Computed values

1. Mg4 Se3 Te1 in Cm, no. 8: GGA-PBEsol theoretical band gap 1.89 eV
2. sodium hexafluorotitanate in P3̄m1, no. 164: LDA+U theoretical band gap 5.02 eV
3. BN in F-43m, -2% biaxial strain in the (001) plane: GW (G0W0@LDA) theoretical band gap 6.10 eV [experiment: unstrained BN (cubic, F-43m): band gap 6.0 eV]
4. Li5NbO5 in C2/m: RPBE theoretical band gap 3.15 eV
5. Ba2SrSi6 in P-3m1: PBE+D3 theoretical band gap 0.00 eV
6. Ga2AlAs3 in P3m1, -2.4% biaxial strain in the (10-10) plane: LDA theoretical band gap 0.80 eV
7. Co1 Mn1 Sc1 in Amm2, no. 38, +1% isotropic strain within the (100) plane: r2SCAN+rVV10 theoretical band gap 0.00 eV
8. As3 Ga5 P2 in R3m, no. 160: revPBE+D3(BJ) theoretical band gap 0.98 eV [experiment: GaAs0.6P0.4 (alloy, F-43m): band gap 1.91 eV (300 K)]
9. Zr7C3N4 in C2/m, -1.6% biaxial strain in the (001) plane: GGA-PBE theoretical band gap 0.00 eV
10. Bi2FeAlO6 in R3, +2.25% uniaxial strain along [0001]: LDA (remark: not the ground state) theoretical band gap 0.95 eV
11. Ga1 O3 Sc1 in R3c, no. 161: GGA-PBE theoretical band gap 3.57 eV
12. Ga2AlSbAs2 in Cm, +2% biaxial strain in the (001) plane: AM05 theoretical band gap 0.42 eV
13. ZrGe2SiO8 in Pmmm: r²SCAN theoretical band gap 1.91 eV
14. ScGaN2 in P3m1, on the lattice of ScAlN2: PBE0 theoretical band gap 4.20 eV
15. Ag2 In1 in Cm, no. 8, +1.2% isotropic strain within the (001) plane: r²SCAN theoretical band gap 0.00 eV
16. Bi2 In1 O6 Sc1 in R3, no. 146, strained +4.5% in shear between [0001] and [112̄0]: r²SCAN theoretical band gap 3.36 eV
17. B2 N1 P1 in R3m, no. 160, Pm ordering, 50% unlike pairs: r²SCAN theoretical band gap 0.50 eV
18. C2 F1 V3 in P4̄m2, no. 115, +2.4% isotropic strain within the (001) plane: r²SCAN theoretical band gap 0.00 eV
19. Al4Te2SeS in P3m1: GW (G0W0@PBE) theoretical band gap 1.64 eV
20. HgZnSeTe in R3m, +2.4% biaxial strain in the (0001) plane, other dimensions held: r2SCAN0+D4 theoretical band gap 1.17 eV
21. wurtzite GaP in P63mc: HSE06@PBE theoretical band gap 2.03 eV [experiment: GaP (P63mc): band gap 2.19 eV (nanostructure, film, 10 K, photoluminescence excitation)]
22. magnesium silicon nitride in R3m, no. 160: HSE06@PBE theoretical band gap 2.96 eV [experiment: MgSiN2 (wurtzite-type superstructure, orthorhombic, Pna21): band gap 5.6 eV (powder, X-ray absorption and emission spectroscopy)]
23. Bi3 Ge2 Sb1 Te8, two-dimensional structure, biaxially strained in plane by -3%: HSE06@PBE theoretical band gap 1.14 eV
24. Al1 In3 N4 in Pm, no. 6: GGA-PBEsol theoretical band gap 0.36 eV
25. BiIn2GaS6 in R3: HSE06@PBE theoretical band gap 1.62 eV
26. scandium aluminate in R3c, no. 161: SCAN theoretical band gap 5.31 eV
27. Mo1 Ru9 in P6̄m2, no. 187, -1.5% isotropic strain within the (0001) plane: GGA-PBE theoretical band gap 0.00 eV
28. Ba4 Cd1 Mg1 Sn2 in R3̄m, no. 166: GGA-PBE theoretical band gap 0.00 eV
29. Ge3 Ni4 Si1 in Pmn2₁, no. 31: vdW-DF-cx theoretical band gap 0.00 eV
30. Al1 Cu1 Mn1 Sn1 in P4mm, no. 99, +2.4% isotropic strain within the (001) plane: GGA-PBEsol theoretical band gap 0.00 eV
31. pyrite-type ruthenium disulfide in Pa3̄, no. 205: LDA theoretical band gap 0.67 eV [experiment: band gap 1.4 eV]
32. Ba2 O6 Ti1 Zr1 in Fm3̄m, no. 225, +0.5% isotropic strain within the (001) plane: GW (G0W0@PBE) theoretical band gap 3.75 eV [experiment: unstrained Ba2 O6 Ti1 Zr1 (alloy, Pm-3m): band gap 3.3 eV (diffuse reflectance)]